How well do first-principles methods describe C6H20N6O8Pt (P-1)?

Volume
- calculated, r2SCAN+rVV10: 8.96 Å³/atom
- expt.: 9.38 Å³/atom (100 K, diffraction)